formula  space group  system  functional  remark  result  experimental value
FeNiPdPt  Pmmm  -  MACE-MPA-0 (machine-learned potential)  -  Hill shear modulus 83.24 GPa; E_Hill 218.3 GPa; Poisson's ratio (Hill) 0.312  -
AlSb  -  (110) film, about 13 Å thick, with N for the outermost Sb  PBEsol  -  work function 4.73 eV  -
Ag (silver)  -  -  SCC-DFTB (tight binding)  -  volume 19.3 Å^3/atom  volume = 17.06 Å³/atom (diffraction)
Sb₂SeTe₂  R3̄m  two-dimensional (2D) nanosheet, 3-layer stack  PBE+D3(BJ)  -  theoretical smallest valence-to-conduction band gap at the same k-point 0.378 eV  bulk Sb2SeTe2 (alloy, R-3m): band gap = 0.24 eV (300 K, infrared transmission)
ZrFe6SiGe5  P-6m2  -  MACE-MPA-0 (machine-learned potential)  -  polycrystalline transverse sound velocity 3.402 km s⁻¹; θ_D from elastic constants 471.4 K  -
ZrSnS4  -  sheet  PBE  doubtful: it includes the strain energy of another functional's geometry  formation energy -0.91 eV per atom  -
Sb4SSeTe4  Cm  -  GLLB-SC  -  harmonic average of the effective mass of holes over crystal directions 0.091 m₀  -
CsCl-type ruthenium monosilicide  -  (1 1 0) slab, thickness t = 10.2 Å  LDA  -  surface energy 2.00 J/m^2  -
Ge₂Mg₆Si  Immm  -  PBE  -  formation energy -0.23 eV per atom  -
rhombohedral BTO  R3m  antimony-for-titanium substitution (SbTi), 1 of 7 replaced  r2SCAN  doubtful: it includes the strain energy of another functional's geometry  ΔE_sub 6.10 eV  -
TiIrSi2  Pmc21  (010) surface, 4.6 Å film  PBEsol  -  work function 4.83 eV  -
hexagonal molybdenum phosphide  -  (112̄0) slab, thickness t = 8.1 Å  PBE  -  mean NN distance 2.423 Å; geometric slab thickness excluding atomic radii 6.751 Å; minimum interatomic distance 2.390 Å  -
HfSeTe  P3m1  two-dimensional (2D) nanosheet, 2-layer stack  PBE+D3(BJ)  -  cleavage energy E_cl 0.48 J/m^2  -
Co₂InSb  P2₁  -  PET-OMat-S (machine-learned potential)  -  Hill shear modulus 44.17 GPa; E_Hill 117.1 GPa; Poisson's ratio (Hill) 0.326; isotropic aggregate V_P 4.292 km s⁻¹; polycrystalline transverse sound velocity 2.182 km s⁻¹; θ_D from elastic constants 289.8 K  -
YScO3  P21/m  (010) surface, 3.7 Å film  WC  -  E_vac − E_CBM 1.31 eV  -
rock-salt NbC  Fm-3m  neutral C interstitial, 32-atom cell  PBE  -  DOS near E_F (about ±0.4 eV) 0.350 states/eV per atom  -